First-principles data

Within MS2, TiSn2S6 (space group P-31m, #162) (remark: doubtful: it includes the strain energy of another functional's geometry) is found to have a formation enthalpy of -0.73 eV per atom. Ge4As7N (space group R3, #146) was studied in HSE06, where its average volume per atom equals 19.0 Å³ per atom. HgBe3Se4 (space group P-43m, #215) was studied in r2SCAN (remark: without LO-TO splitting), where its highest-frequency Γ mode without LO–TO splitting equals 513 cm⁻¹. In4AlPSb4 (space group R3m, #160) was studied in r2SCAN (remark: without LO-TO splitting), where its highest-frequency Γ mode without LO–TO splitting equals 330 cm⁻¹. Cd2Hg2ZnTe5 (space group Cm, #8) was studied in Stillinger-Weber (force field), where its wavenumber of the lowest-lying optical phonon at the Brillouin zone centre (negative if imaginary) equals 43.01 cm⁻¹. Within optB88-vdW, ordered PbSe0.5Te0.5 (space group R-3m, #166) is found to have a computed E_g of 0.68 eV. Experimentally, PbSe0.5Te0.5 (alloy, Fm-3m) has a band gap of 0.3 eV (300 K, optical gap). Within HSE06, MgY2O4 (space group Cmce, #64) is found to have a formation enthalpy of -3.31 eV per atom. Within r2SCAN, MgTlBiCl6 (space group P312) (+1.2% biaxial strain in the (11-20) plane) (remark: without LO-TO splitting) is found to have a highest-frequency Γ mode without LO–TO splitting of 269 cm⁻¹. PtAu4 (space group I4/m, #87) was studied in MS-B86bl (remark: doubtful), where its electronic density of states near the Fermi level (within about 0.4 eV) equals 0.381 states/eV per atom. HfZr3Ta2N6 (space group C2, #5) was studied in r2SCAN, where its electronic density of states near the Fermi level (within about 0.4 eV) equals 0.342 states/eV per atom and its highest Gamma-point phonon wavenumber of the calculated cell equals 574.2 cm⁻¹. RbCN (space group Pmmn) was studied in vdW-DF-cx, where its wavenumber of the lowest-lying optical phonon at the Brillouin zone centre (negative if imaginary) equals 38.99 cm⁻¹. Within r2SCAN, sodium tantalate (space group R-3, #148) is found to have a wavenumber of the lowest-lying optical phonon at the Brillouin zone centre (negative if imaginary) of 116.7 cm⁻¹, an average κ_L at room temperature of 5.450 W m⁻¹ K⁻¹, a κ_lat ⊥ c at room temperature of 6.799 W m⁻¹ K⁻¹ and an isotopically pure lattice thermal conductivity κ_pure at room temperature, averaged over x, y and z of 5.452 W m⁻¹ K⁻¹. Within PBEsol, TaPSe (space group Immm, #71) is found to have an average volume per atom of 17.0 Å³ per atom. Within MS-B86bl, RbKS (space group P4_2/mmc, #131) is found to have an effective mass of electrons of 0.39 m_0. Within PET-OMat-S (machine-learned potential), PdPtAuCu2 (space group Cm, #8) (at 5 gigapascals) is found to have a wavenumber of the lowest-lying optical phonon at the Brillouin zone centre (negative if imaginary) of 96.61 cm⁻¹. Within r2SCAN+D3(BJ), SrLa2Se4 (space group Fd-3m, #227) (remark: doubtful: it includes the strain energy of another functional's geometry) is found to have a formation enthalpy of -2.25 eV per atom. Within GW (G₀W₀@PBEsol), Al4Te4BrClI2 (space group P1, #1) is found to have a computed E_g of 3.06 eV. Ag2CrInO4 (space group C2/m, #12) was studied in LDA (remark: not the ground state), where its maximum spin magnetic moment on a single atom equals 2.707 Bohr magnetons. Mg3Ta2NbPt6 (space group Cmmm, #65) was studied in HSEsol, where its electronic density of states near the Fermi level (within about 0.4 eV) equals 0.286 states/eV per atom and its highest Gamma-point phonon wavenumber of the calculated cell equals 331.5 cm⁻¹. InAl2NAs2 (space group P3m1, #156) was studied in PBEsol (remark: without LO-TO splitting), where its highest-frequency Γ mode without LO–TO splitting equals 671 cm⁻¹. Sr3Au2Mg2P4 (space group P-3m1, #164) was studied in LDA, where its formation enthalpy equals -1.00 eV per atom. Within LDA, Ba3CdN2O (space group P4/mmm, #123) (at the lattice parameters of Ba3CoN2O) (remark: doubtful: the gap is so narrow that the bands may be crossed or inverted) is found to have a computed E_g of 0.11 eV. Within r2SCAN, YHfB4 (space group P6/mmm, #191) (1/1 SL) is found to have an average volume per atom of 10.9 Å³ per atom. Within r2SCAN, Cu3ScAl2O6 (space group C2/m, #12) (remark: doubtful) is found to have a hole effective mass (harmonic mean over directions) of 3.222 m_0. silver selenide (space group P-3m1, #164) was studied in r2SCAN, where its wavenumber of the lowest-lying optical phonon at the Brillouin zone centre (negative if imaginary) equals 61.54 cm⁻¹. TaOsRh2 (space group P4/mmm, #123) was studied in BEEF-vdW, where its average volume per atom equals 15.0 Å³ per atom. La2Al3Ge (space group P-6m2, #187) was studied in SevenNet-0 (machine-learned potential), where its formation enthalpy equals -0.61 eV per atom. Within PBEsol, Rb2NaCaF6 (space group Fm-3m, #225) (remark: without LO-TO splitting) is found to have a highest-frequency Γ mode without LO–TO splitting of 399 cm⁻¹. Within r2SCAN, PdPt3Zn4 (space group P4/mmm) is found to have a wavenumber of the lowest-lying optical phonon at the Brillouin zone centre (negative if imaginary) of 52.59 cm⁻¹. Within PBEsol, ScTlSnBr6 (space group P312, #149) (uniaxial strain ∥ [1-100]: -1.5%) is found to have an average volume per atom of 34.8 Å³ per atom. Ta3Nb2CN4 (space group P3m1, #156) was studied in PBEsol, where its average volume per atom equals 10.8 Å³ per atom. YSc2InN4 (space group I4/mmm) was studied in r2SCAN, where its average volume per atom equals 12.7 Å³ per atom.